formula, space group, case, theory, remark, result, measured
niobium manganese boride (Nb2MnB2), P4/mbm, -, PBEsol, -, N(E) within ~0.2 eV of EF 0.537 states/eV per atom; spin polarization ratio near the Fermi energy 29.68 %; maximum local spin moment 0.455 Bohr magnetons, -
CoAsO3, R3c, -, PBEsol, -, volume per atom 10.3 A^3/atom, -
hcp Li, P63/mmc, -, PBEsol, -, volume per atom 20.1 A^3/atom, "volume 21.34 Å³/atom (78 K, diffraction)"
scandium bismuth aluminum oxide (ScBi2AlO6), R3, +3% biaxial strain in the (0001) plane, AM05, -, direction-averaged hole mass mh (harmonic mean) 2.295 m0, -
cubic perovskite PbSnO3, Pm-3m, -, MS2, -, volume per atom 13.5 A^3/atom, PbSnO3 (Fd-3m): volume 15.39 Å³/atom (diffraction)
Ti-Mo-Al compound Ti3MoAl8, Amm2, +0.75% uniaxial strain along [100], r2SCAN, -, length of lattice vector a 7.947 Å; length of lattice vector b 3.880 Å; cell parameter along the c axis 12.08 Å; volumetric mass density 4.060 g/cc; average nearest-neighbour interatomic distance 2.689 Å; shortest bond length from Ti to its first coordination sphere 2.688 Å, -
titanium vanadium boride (Ti3VB4), Pm, -, PBE, -, shortest bond length from V to its first coordination sphere 2.283 Å; longest V–X distance (X = first-shell neighbor) 2.298 Å, -
lithium gold rhenium oxide (LiAuRe2O8), I-4, -, MACE-MPA-0+D3(BJ) (machine-learned potential), -, volume per atom 14.6 A^3/atom, -
tin silicide (Sn3Si), P3m1, -2.25% uniaxial strain along [0001], PET-OMat-S (machine-learned potential), -, ΔE vs. the undeformed cell 4.183 meV/atom; uniaxial stress (tension positive) -1.885 GPa, -
barium calcium tungsten oxide (Ba2CaWO6), I4/m, -, HSE06@PBE, -, calculated band gap 4.65 eV, "band gap 3.6 eV (powder, diffuse reflectance)"
copper indium gallium oxide (Cu4In3GaO8), P-3m1, +1.5% biaxial strain in the (0001) plane, PBEsol, -, "direction-averaged hole mass mh (harmonic mean) 2.628 m0; ΔE vs. the undeformed cell 3.093 meV/atom; average in-plane normal stress (+ tensile, − compressive) 2.763 GPa", -
PdNi3Ge2Si2, Pm, "+2.4% biaxial strain in the (100) plane, other dimensions held", PBEsol, -, average nearest-neighbour interatomic distance 2.352 Å; shortest bond length from Si to its first coordination sphere 2.314 Å; longest Si–X distance (X = first-shell neighbor) 2.891 Å, -
YbMn2SbBi, P3m1, +1.6% uniaxial strain along [0001], PBEsol, -, length of lattice vector a 4.367 Å; cell parameter along the c axis 7.457 Å; volumetric mass density 8.274 g/cc; average nearest-neighbour interatomic distance 2.741 Å; shortest bond length from Yb to its first coordination sphere 3.126 Å; longest Yb–X distance (X = first-shell neighbor) 3.159 Å, -
inverse perovskite Sc3InN, -, "-4.5% biaxial strain in the (001) plane, other dimensions held", PBEsol, -, lowest optical-branch frequency at the BZ center (negative for an imaginary mode) 170.8 cm^-1, -
SnGeSi2O8, Immm, +1% uniaxial strain along [100], LAK, -, direction-averaged hole mass mh (harmonic mean) 1.379 m0; ΔE vs. the undeformed cell 1.127 meV/atom; uniaxial stress (tension positive) 4.243 GPa, -
W2SbP2, P63/mmc, -, SevenNet-l3i5 (machine-learned potential), doubtful: it includes the strain energy of another functional's geometry, heat of formation 0.05 eV/atom, -